## ordered Mg0.5Cd0.5Se in P21/m
DFT (r2SCAN) results
density: 4.956 g/cm³
mean distance to the nearest neighbour: 2.588 Å
lattice constant a: 4.033 Å
lattice constant b: 6.845 Å
lattice constant c: 7.153 Å
β of the conventional cell: 90.21 °

## Cs2PdH4 in P42/mnm
DFT (LDA) results
volume: 22 Å³ per atom

## ordered AlP0.25As0.75 in P3m1
DFT (r2SCAN) results
remark: without LO-TO splitting
highest zone-center phonon: 438 cm⁻¹

## ordered HgSe0.2Te0.8 in I-4m2
DFT (r2SCAN) results
density: 7.716 g/cm³
mean distance to the nearest neighbour: 2.802 Å
lattice constant a: 4.607 Å
lattice constant c: 32.28 Å
mean distance from the Hg site to its 4 nearest neighbours: 2.814 Å

## Zn7Se2Te5 in R3m
N12 results
calculated band gap: 0.7 eV

## Li3MoO3F3 in R3, at 4.5 GPa
DFT (PBEsol) results
static dielectric constant: 9

## Mo2PtRh in Cmmm
PET-OMat-S (machine-learned potential) results
volume: 15 Å³ per atom

## AlInGa2O6 in Cm
SevenNet-l3i5+D3(BJ) (machine-learned potential) results
volume: 11 Å³ per atom

## YAuS2 in C2/m
DFT (PBEsol) results
remark: doubtful
mean distance from S to its nearest neighbour: 2.266 Å

## LuPd2Ga2 in I4/mmm
DFT (PBEsol) results
remark: without LO-TO splitting
highest zone-center phonon: 271 cm⁻¹

## Sn5Si2C in P3m1
DFT (PBEsol) results
bulk modulus: 57 GPa

## YAgTe2 in P-3m1
RPA@r2SCAN results
formation energy: -1.1 eV per atom

## ordered Cd0.25Hg0.5Zn0.25Te in R3m
DFT (r2SCAN) results
volume: 34 Å³ per atom

## strontium carbonate in R3m, -2.25% biaxial strain in the (11-20) plane, other dimensions held
mBJ results
calculated smallest direct gap: 7.137 eV

## In3AlN3Sb in Pmm2
DFT (LDA) results
density of states within about 0.2 eV of the Fermi level: 0.143 states/eV per atom

## TaAlAg4 in F-43m
DFT (r2SCAN) results
volume: 18 Å³ per atom

## LaPd2Si in R-3m, on the lattice of LaPd2Ga
hybrid DFT (HSE06) results
calculated band gap: 0.0 eV

## GdLaON in P2/m
DFT (r2SCAN) results
volume: 16 Å³ per atom

## PbSO in P21212
DFT (LDA) results
remark: doubtful: the cell and its end members may not have kept one structure
energy of mixing from PbO2 and PbS2 in the Pbcn structure: 75.98 meV/atom

## Ca6STeSe4 in C2/m
hybrid DFT (HSE06) results
calculated smallest direct gap: 3.478 eV

## IrRh2P3I5Cl in Cm
MACE-MPA-0+D3(BJ) (machine-learned potential) results
bulk modulus: 44 GPa

## Li2TiCl6 in R-3
rVV10 results
bulk modulus: 21 GPa

## Mg5Ni in P4/mmm
hybrid DFT (HSE06) results
calculated band gap: 0.0 eV

## Y2Ir3Cu in R-3m
DFT (r2SCAN) results
resistivity times mean free path, ρλ (along c): 12.50 10⁻¹⁶ Ω m²

## MgSc2HfN4 in P2/m, +1% uniaxial strain along [100]
DFT (PBEsol) results
remark: without LO-TO splitting
highest zone-center phonon: 666 cm⁻¹

## BaGeS2 in Pm
AM05 results
formation energy: -1.2 eV per atom

## Pd2PtCu in P4/mmm
SevenNet-0 (machine-learned potential) results
shear modulus (Hill average): 51.18 GPa
Young's modulus (Hill average): 141.5 GPa
elastic constant C11: 289.2 GPa
elastic constant C12: 131.6 GPa
elastic constant C13: 185.9 GPa
elastic constant C33: 219.4 GPa

## ordered AlP0.75As0.25 in I-42m, +1.2% uniaxial strain along [001]
DFT (PBEsol) results
remark: without LO-TO splitting
highest zone-center phonon: 427 cm⁻¹

## rutile ruthenia, +3% biaxial strain in the (110) plane
MACE-MPA-0 (machine-learned potential) results
volume: 11 Å³ per atom
experimental value: unstrained RuO2 (P42/mnm): volume 10.46 Å³/atom (diffraction)

## iridium monoboride in P4/nmm
WC results
density of states within about 0.2 eV of the Fermi level: 0.326 states/eV per atom
mean Fermi velocity: 5.276 10⁵ m/s

## W7Ir in Pm-3
LAK results
volume: 16 Å³ per atom

## Fe2CoNi in F222
PET-OMat-S (machine-learned potential) results
highest zone-centre vibration of the computed cell: 300.7 cm⁻¹